Computed values

Formula, Space group, System, expt., Functional, Remark, Result
VCu2Te2S2, #35, -, -, HSEsol, -, theoretical bandgap 0.00 eV
Ge3Sn, C2/m, -, -, GFN1-xTB (tight binding), -, average volume per atom 26.1 Å3/atom
MoVZr2, #225, -, -, DFT (r2SCAN), not the ground state, average volume per atom 18.9 Å3/atom
Ba2CoAgC, P4/mmm, -, -, DFT (LDA), -, density of states within about 0.4 eV of the Fermi energy 0.700 states/eV per atom
ZnMg2O3, #129, [100] axis strained uniaxially by -1.5%, -, AM05, -, elastic strain energy 1.949 meV per atom; uniaxial tensile stress (negative in compression) -4.498 GPa
B1 aluminum nitride, -, (111) in-plane biaxial strain of -0.5%, unstrained AlN (P63mc): volume = 10.43 Å³/atom (diffraction), DFT (r2SCAN), -, average volume per atom 8.1 Å3/atom
AgPt5, #123, -, -, MACE-MPA-0 (machine-learned potential), without LO-TO splitting, highest Γ-point phonon frequency 169 cm^-1
RhNbTaTi, #216, in the TiTaMoRh lattice, -, HSEsol, doubtful, avg. Fermi velocity vF 3.431 10⁵ m/s
NiRuSc2, #123, -, -, DFT (PBEsol), -, elastic stiffness constant C13 82.81 GPa; elastic stiffness constant C33 239.9 GPa; elastic stiffness constant C44 53.08 GPa; Poisson's ratio (Voigt–Reuss–Hill average) 0.296; polycrystalline longitudinal elastic wave velocity vl 5.807 km s⁻¹; transverse acoustic velocity vT in polycrystalline form 3.126 km s⁻¹
ZrY2N3, #164, at a pressure of 8 GPa, -, DFT (r2SCAN), without LO-TO splitting, highest Γ-point phonon frequency 533 cm^-1
thortveitite-type indium disilicate, -, [001] axis strained uniaxially by -1%, "unstrained In2Si2O7 (C2/m): volume = 11.89 Å³/atom (300 K, diffraction)", SOGGA, -, average volume per atom 12.0 Å3/atom
Nb4Co3Ir, I4/mmm, -4.5% uniaxial strain along [110], -, DFT (r2SCAN), -, a-axis lattice constant 5.555 angstrom; lattice parameter c 7.480 angstrom; theoretical density 10.69 g cm⁻³; average nearest-neighbor distance 2.656 angstrom; minimum distance from Co to its nearest neighbors 2.656 angstrom; maximum distance from Co to its first-shell neighbors 2.778 angstrom